DFT results

formula & space group & case & functional & remark & result & lab value \\
\hline
IrCoSi$_{2}$ & P4/mmm, tetragonal & - & TPSS & - & density of states within about 0.2 eV of the Fermi level 0.701 states/eV per atom; mean Fermi velocity 3.256 10⁵ m/s & - \\
MgCdZnO$_{3}$ & P2$_{1}$, monoclinic & - & mBJ & - & calculated band gap 2.73 eV & - \\
cesium hexabromoselenate & Fm$\bar{3}$m, cubic & +1.2% uniaxial strain along [111] & PBEsol & without LO-TO splitting & highest zone-center phonon 219 cm-1 & - \\
YAlN2 & I41/amd & - & HSE06@PBE & - & calculated smallest direct gap 2.304 eV & - \\
low quartz (silica) & - & - & PBE & - & formation energy -2.65 eV/atom & formation enthalpy -910.7 kJ/mol (c II, 298.15 K, crystalline form stable below 848 K) \\
cubic Ba$_{2}$BiTaO$_{6}$ & - & +1.5% uniaxial strain along [001], other dimensions held & PBE & - & lowest optical phonon at the zone centre (negative if imaginary) -135.2 cm⁻¹ & - \\
trigonal tellurium & - & - & LDA & doubtful & elastic constant C44 50.97 GPa; Poisson's ratio (Hill average) 0.240; longitudinal speed of sound in a polycrystal 3.358 km/s; transverse speed of sound in a polycrystal 1.965 km/s; elastic Debye temperature 206.7 K & C44 30.94 GPa (single crystal), Poisson's ratio 0.33 (hexagonal), longitudinal speed of sound 2610 m/s, transverse speed of sound 1.41 km/s (polycrystal, 98% dense, ultrasonic pulse-echo), Debye temperature 153 K (low temperature limit) \\
α-platinum dioxide & P$\bar{3}$m1, trigonal & - & r2SCAN+rVV10 & - & lowest optical phonon at the zone centre (negative if imaginary) 521.8 cm⁻¹ & - \\